| compound | symmetry | system | experiment | method | result |
|---|---|---|---|---|---|
| Yb2O2Se | P-3m1 | at 3 GPa | - | DFT-PBEsol | elastic Debye temperature 375.1 K |
| triclinic C₁₄H₄Te₁₂ | P-1 | at 1.5 GPa | - | HSE06+D3(BJ) | calculated smallest direct gap 0.750 eV |
| monoclinic ordered Si₀.₅Ge₂.₅N₄ | Pm | - | - | evGW0@r²SCAN | calculated smallest direct gap 4.837 eV |
| tetragonal LaAuGa₆ | P4/mmm | - | - | DFT-PBEsol | density of states within about 0.2 eV of the Fermi level 0.275 states/eV per atom |
| Ga3AlP3As | Pmm2 | - | - | RS-DDH | calculated band gap 2.00 eV |
| orthorhombic ZrCoNi | Cmcm | on the lattice of TaCoNi | - | DFT-r2SCAN | bulk modulus 262 GPa |
| orthorhombic ordered Ta₀.₇₅Nb₀.₂₅N | Imm2 | +1% biaxial strain in the (010) plane | - | DFT-PBEsol | density of states within about 0.2 eV of the Fermi level 0.053 states/eV per atom; energy relative to the unstrained cell 5.159 meV/atom; mean in-plane stress, positive in tension 7.831 GPa |
| tetragonal IrCoSi | P4/nmm | - | - | MACE-MPA-0 (machine-learned potential) | lowest optical phonon at the zone centre (negative if imaginary) 89.46 cm⁻¹ |
| trigonal BaFeS₂O₈ | P-3m1 | +0.75% uniaxial strain along [0001] | - | r²SCAN+rVV10 | largest spin moment on one atom 3.609 μB |
| LaRuPbSi | P21/m | +2% uniaxial strain along [010], other dimensions held | - | PBEsol+DMFT | calculated band gap 0.00 eV |
| Cu | Fm-3m | +3% uniaxial strain along [001] | unstrained Cu (Fm-3m): volume 11.81 Å³/atom (diffraction) | EAM (force field) | volume 11.9 Å³/atom |
| orthorhombic Tb₃Co₂Ga₅Si₄ | Immm | - | - | DFT-PBE | volume 16.9 Å³/atom |